Computed values

LaPd₂Ge₂ in #139, sheared by +6.75% between the [100] and [001] axes / GGA-PBEsol / theoretical Eg 0.00 eV; vs experiment: unstrained LaPd2Ge2 (I4/mmm): band gap = 0 eV (a metal, no gap)